Computed values

Formula  Symmetry  Method  Remark  Result  experiment
orthorhombic magnesium manganese germanide MgMn6Ge6  Cmmm  r²SCAN  the magnetic order is undecided  maximum magnetic moment on an individual atom 3.21 μB; volume magnetization μ_0M 0.00 T; magnitude of the spin polarization at the Fermi level 0.00 %; energy by which FM order is favored over the best competing order -1 meV per magnetic atom  MgMn6Ge6 (P6/mmm): ordered moment = 2.02 μB (for Mn, 1.4 K, neutron powder diffraction), saturation moment per atom = 0.9385 μB (polycrystal, in a saturating field, 5 K, magnetisation at 9 T)
tetragonal lithium manganese oxide Li6MnO4  P4_2/nmc  r²SCAN+U  -  maximum magnetic moment on an individual atom 3.97 μB; volume magnetization μ_0M 0.00 T; energy by which FM order is favored over the best competing order -3 meV per magnetic atom  -